## MgCdZn6O8 in Cm
LDA results
hole mass (harmonic mean over directions): 0.431 m_e

## Ge2COS in Cc
LAK results
hole mass (harmonic mean over directions): 1.755 m_e

## GaAl5As2P4 in Pm
PBEsol results
hole mass (harmonic mean over directions): 0.275 m_e

## Cd2TiSnO6 in R3
PBEsol results
hole mass (harmonic mean over directions): 1.242 m_e

## 3R-WS2
GLLB-SC results
hole mass (harmonic mean over directions): 0.633 m_e
experiment: WS2 (single layer, P63/mmc): hole mass 0.4 m_e (monolayer, film, 110 K, ARPES)

## Hf2ZrS4Te2 in C2/m
r2SCAN results
hole mass (harmonic mean over directions): 0.323 m_e

## B8N4AsP3 in R3m
GFN1-xTB (tight binding) results
hole mass (harmonic mean over directions): 0.300 m_e
energy of mixing from B2NP and B2NAs in the R3m structure: 19.69 meV/atom

## Cd2Mg3ZnO6 in P1
PBEsol results
hole mass (harmonic mean over directions): 0.853 m_e
energy of mixing from CdZn2O3 and CdMg2O3 in the R3 structure: -1.448 meV/atom

## Li4SiGeO6 in Cm
PW91 results
hole mass (harmonic mean over directions): 2.696 m_e
energy of mixing from Li2GeO3 and Li2SiO3 in the Cmc21 structure: 3.818 meV/atom

## TlIn2SbS4 in I-42m
WC results
hole mass (harmonic mean over directions): 0.535 m_e

## MnP2SnS6 in C2
LDA results
hole mass (harmonic mean over directions): 0.969 m_e
largest spin moment on one atom: 4.051 μB

## Y6TaNbO14 in C2/m
r2SCAN results
hole mass (harmonic mean over directions): 1.786 m_e